At the LDA level, Mg₂CaS₃O₁₂ (space group P6₃/m) shows an effective mass of electrons of 0.72 mₑ. According to non-SCC DFTB (tight binding), the (0001) surface of beta-Si3N4 (space group P63/m) (5.8 Å film) has a surface energy per unit area of 1.60 J/m2. In experiments on Si3N4 (phase not stated), the mean surface energy is 1.8 J/m² (clean powder). According to rev-vdW-DF2, ReMo₃S₈ (space group Pmm2) has a DOS near EF (about ±0.4 eV) of 0.247 states/eV per atom. At the LDA level, a neutral missing tin atom in potassium stannate (space group Pnma) (cell size N_atoms = 24) shows a net spin magnetic moment per cell of 2 μB and a max. atomic spin moment ms of 0.433 μB. At the GGA-PBE level, TiAgCs₂F₆ (space group Fm3̄m) shows a ΔHf of -2.68 eV/atom. At the MS2 level, dhcp silver(0001) (thickness t = 11.8 Å) shows a work function of 4.62 eV. In the lab, Ag (phase not stated) shows a work function of 4.3 eV (vacuum work function). According to rev-vdW-DF2, an atomically thin sheet of BiSrS₂F has a VBM depth below vacuum of 5.37 eV. According to HSE, the neutral sulfur self-interstitial in CdI2-type hafnium disulfide (27-atom supercell at -1% (0001) epitaxial strain) has a computed widest band gap in the vicinity of the Fermi level of 1.600 eV and a computed occupied-unoccupied gap of 1.600 eV. Experiment gives undoped HfS2 (CdI2-type layered hexagonal, P-3m1) a band gap of 2.01 eV (single crystal, 300 K, optical absorption).